[PET-OMat-S (machine-learned potential)] Ba2IrO4 (space group I4/mmm, #139), biaxial ε∥ = +2%, (001) plane: volume per atom = 16.3 Å³ per atom
[M08-HX] In4Al2Sb3As3 (space group P-4m2, #115), biaxial ε∥ = +1.2%, (001) plane: photon energy at which the absorption coefficient reaches 10 μm⁻¹ = 3.358 eV, optical reflectivity at a wavelength of 589 nm = 23.77 %, index of refraction at 589 nm = 2.903, index of refraction at 193 nm = 3.511, k at 193 nm = 3.056
[WC] Rb2Al2Se3S (space group P1, #1), under 3 GPa pressure: calculated minimum direct energy gap = 2.951 eV
[r2SCAN+D3(BJ)] SeO2 (space group P42/mbc): volume per atom = 14.5 Å³ per atom; vs measured: volume 14.65 Å³/atom (173 K, diffraction)
[r²SCAN] AuAgSn4 (space group P4/mmm, #123): volume per atom = 25.5 Å³ per atom
[HSE12] A15 Nb3Si (space group Pm-3n), +2.4% biaxial strain in the (111) plane: density of electronic states g(E) within roughly 0.2 eV on either side of the Fermi level = 0.819 states/eV per atom
[PBEsol] USn (space group R-3m, #166), +2.4% [0001] uniaxial strain: net spin moment = 1.06 μB per atom
[MACE-MPA-0 (machine-learned potential)] Hg3MgSTe3 (space group R3m, #160): compression modulus = 36 GPa
[r2SCAN+D3(BJ)] C10H8N2S2 (space group P21/c), at 1 GPa: volume per atom = 9.9 Å³ per atom; vs measured: C10H8N2S2 (P21/c) at ambient pressure: volume 10.94 Å³/atom (153 K, diffraction)
[PET-OMat-S (machine-learned potential)] CaPt2ZnSn (space group P4/nmm, #129): formation energy per atom = -0.70 eV atom⁻¹
[HSE06] ScIn2AlN4 (space group P4/mmm, #123): calculated minimum direct energy gap = 2.460 eV
[PBEsol] Te2SeSO8 (space group Cm, #8), -0.5% [010] uniaxial strain: strain energy = 0.330 meV/atom, uniaxial stress (+ tensile, − compressive) = -1.163 GPa
[HSE12s] Ni3Se4 (space group C2/m, #12), keeping the Pd3Se4 lattice: calculated electronic band gap = 0.00 eV; vs measured: unstrained Ni3Se4 (C2/m): band gap 0 eV (metallic, no gap)
[r2SCAN+D3(BJ)] W2ReS3Se3 (space group Cm, #8): density of electronic states g(E) within roughly 0.2 eV on either side of the Fermi level = 0.483 states/eV per atom
[MS1] CaCo3SiGe3O12 (space group R-3, #148): net spin moment = 0.45 μB per atom
[PBEsol] CuGaSnSe4 (space group Imma, #74): density of electronic states g(E) within roughly 0.4 eV on either side of the Fermi level = 0.263 states/eV per atom